MgPtAg$_2$ in P4/mmm, no. 123
functional: r2SCAN meta-GGA
formation energy: -0.3 eV per atom

Y$_5$Ir$_2$Ga in I4/mcm, no. 140
functional: r2SCAN meta-GGA
mean Bader basin volume (Y): 18.2 Å³
mean Bader basin volume (Ir): 33.0 Å³
mean Bader basin volume (Ga): 38.8 Å³

Na2Cr2USe6 in C2/m
functional: r2SCAN meta-GGA
hole mass (at 5° from a): 1.7 m_e
hole mass (along b): 4.8 m_e
hole mass (at 5° from the normal to the ab plane): 7.3 m_e

Na$_2$HgThS$_4$ in P2/m, no. 10
functional: r2SCAN meta-GGA
volume: 24 Å³ per atom

FePd5Pt2 in Pbam
functional: r2SCAN meta-GGA
field gradient Vzz (Fe): 1.79 ×10²¹ V/m²
field gradient's asymmetry (Fe): 0.68

MgZn4Al in Immm
functional: r2SCAN meta-GGA
formation energy: 0.0 eV per atom

ScIr4Ga3 in P4/mmm
functional: r2SCAN meta-GGA
electrons per atom (filled shells, Ga 4p): 2.2
band centre from the Fermi level (filled shells, Ga 4p): -4.90 eV

monoclinic germanium arsenide in C2/m, no. 12
functional: r²SCAN+rVV10
electron mass (along b): 0.12 m_e
electron mass (at 24° from the normal to the bc plane): 0.13 m_e
electron mass (at 24° from c): 0.34 m_e
observed: electron mass 0.55 m_e (single crystal, heavy holes, 120 K, time-resolved ARPES)